When tetragonal potassium metaniobate is calculated with r²SCAN, the heat of formation is -2.78 eV per atom. When KNbO3 (orthorhombic perovskite, Amm2) is measured, the formation enthalpy is -1336 kJ/mol (powder, 298 K, oxide melt solution calorimetry with thermochemical cycle).
When orthorhombic sodium copper titanium fluoride NaCuTiF7 (space group Imma) (element: Na) is calculated with r²SCAN, the energy above the convex hull with all sodium removed is 48 meV per atom.
When orthorhombic BrIIn2 (space group Amm2) is calculated with r2SCAN+rVV10, the heat of formation is -0.62 eV per atom.
We ran HSE on rhombohedral FeO8S2Tl (space group R-3) and found that its decrease in HSE06 E_g on switching to the FM configuration is 0.08 eV and its HSE06 electronic gap with all magnetic moments aligned parallel is 3.12 eV.
When tetragonal MnO5S (space group P4/n) is calculated with r2SCAN+U, the site magnetic moment (max.) is 2.15 μB, the saturation magnetisation μ_0M_s is 0.00 T and the E(lowest non-FM order) − E(FM) is -66.9 meV per magnetic atom.
We ran r2SCAN+U on monoclinic cobalt iron fluoride CoFeF6 (space group P21/c) and found that its calculated E_g^dir is 2.47 eV.
We ran r2SCAN+U on tetragonal ytterbium nickel aluminum oxide Yb6Ni3Al7O24 (space group I41/a) and found that its volume is 10.7 Å3/atom.
When tetragonal vanadium technetium iodide VTcI6 (space group P42/m) is calculated with r2SCAN+rVV10, the mass per unit volume is 5.09 g/cm³, the E_compound − E_competing phases is 3 meV per atom and the atomisation energy per atom is 2.99 eV per atom.
We ran r2SCAN+rVV10 on Cs2CdPdF6 (space group Fm-3m) and found that its heat of formation is -2.46 eV per atom.
When monoclinic vanadium(II) oxide (VO) (space group C2/m) is calculated with r2SCAN+U, the heat of formation is -2.09 eV per atom. In experiments on VO (Fm-3m), the formation enthalpy is -431 kJ/mol (298 K).
When monoclinic La3SbTe3 (space group C2) is calculated with r2SCAN+rVV10, the total magnetic moment per atom is 0.00 Bohr magnetons per atom.
When tetragonal actinium oxybromide (AcOBr) (space group P4/nmm) is calculated with r2SCAN+D4, the heat of formation is -3.34 eV per atom.